Simulation summary

According to HSE06, RbKO2 (space group C2/c) (uniaxial strain ε = +2.25% along [001]) (remark: without LO-TO splitting) has an ω_max(Γ) of 887 cm⁻¹.
At the HSE06 level, ZrNb2W3 (space group P4/mmm) (in the MoNb2W3 lattice) (remark: without LO-TO splitting) shows an ω_max(Γ) of 271 cm⁻¹.
According to r2SCAN, HfReSn2S8 (space group C2/m) (remark: without LO-TO splitting) has an ω_max(Γ) of 357 cm⁻¹.
At the SevenNet-l3i5 (machine-learned potential) level, CuHg2InSe4 (space group I-4) (remark: without LO-TO splitting) shows an ω_max(Γ) of 196 cm⁻¹.
At the LDA level, MoSTe (space group P-6m2) (remark: without LO-TO splitting) shows an ω_max(Γ) of 439 cm⁻¹.
According to r2SCAN, Heusler HfPd2Sn (space group Fm-3m) ((001) in-plane biaxial strain of -1.6%) (remark: without LO-TO splitting) has an ω_max(Γ) of 148 cm⁻¹.
At the HSE12s level, Ca2ZrSnN4 (space group P2/m) (at 2 GPa) (remark: without LO-TO splitting) shows an ω_max(Γ) of 659 cm⁻¹.
At the PBEsol level, HfSc3Ta4Ga4 (space group I4mm) (-4.5% uniaxial deformation along [100], cell otherwise fixed) (remark: without LO-TO splitting) shows an ω_max(Γ) of 285 cm⁻¹.
Experiment gives unstrained InAs (F-43m) a highest zone-centre phonon of 214.8 cm⁻¹. At the HISS level, rock-salt InAs (space group Fm-3m) (-2% biaxial strain in the (001) plane) (remark: without LO-TO splitting) shows an ω_max(Γ) of 141 cm⁻¹.
According to MACE-MPA-0 (machine-learned potential), YScGa2N4 (space group P4mm) (remark: without LO-TO splitting) has an ω_max(Γ) of 685 cm⁻¹.
According to vdW-DF-cx, YZrF6 (space group Fm-3m) (uniaxial strain ε = +1.5% along [110]) (remark: without LO-TO splitting) has an ω_max(Γ) of 548 cm⁻¹.
According to HISS, MgTeO4 (space group I-4) (on the lattice of MgSeO4) (remark: without LO-TO splitting) has an ω_max(Γ) of 927 cm⁻¹.
At the vdW-DF2 level, ZrSe2 (space group R3m) (remark: without LO-TO splitting) shows an ω_max(Γ) of 219 cm⁻¹.
At the PET-OMat-S (machine-learned potential) level, TlCoF6 (space group R-3) (remark: without LO-TO splitting) shows an ω_max(Γ) of 487 cm⁻¹.
At the GAM level, Li3TaSe2Te2 (space group Cmm2) (remark: without LO-TO splitting) shows an ω_max(Γ) of 330 cm⁻¹.
According to PBEsol, Ag5Sn (space group P-62m) (+2% biaxial strain in (0001), no Poisson relaxation) (remark: without LO-TO splitting) has an ω_max(Γ) of 153 cm⁻¹.
According to r²SCAN+D3(BJ), ZnN6 (space group P2_1/c) (uniaxial strain ε = +1.5% along [010]) (remark: without LO-TO splitting) has an ω_max(Γ) of 2280 cm⁻¹.
At the rev-vdW-DF2 level, Ta3In (space group P4/mmm) (-1.2% biaxial strain in the (100) plane) (remark: without LO-TO splitting) shows an ω_max(Γ) of 182 cm⁻¹.
According to r2SCAN, Hf2GeN4 (space group I-42d) (+2.4% uniaxial strain along [001], other dimensions held) (remark: without LO-TO splitting) has an ω_max(Γ) of 781 cm⁻¹.
At the r2SCAN level, VRh (space group Cmmm) (+3% biaxial strain in the (100) plane) (remark: without LO-TO splitting) shows an ω_max(Γ) of 327 cm⁻¹.
At the r2SCAN level, Ga3NPSb (space group P3m1) (remark: without LO-TO splitting) shows an ω_max(Γ) of 578 cm⁻¹.
At the PBEsol level, Pb2CGe (space group P6_3mc) (remark: without LO-TO splitting) shows an ω_max(Γ) of 442 cm⁻¹.
According to PBEsol, Ta2Nb7 (space group C2/m) (+2% biaxial strain in (100), no Poisson relaxation) (remark: without LO-TO splitting) has an ω_max(Γ) of 184 cm⁻¹.
At the PET-OMat-S+D3(BJ) (machine-learned potential) level, BeZnS2 (space group P-4m2) (remark: without LO-TO splitting) shows an ω_max(Γ) of 574 cm⁻¹.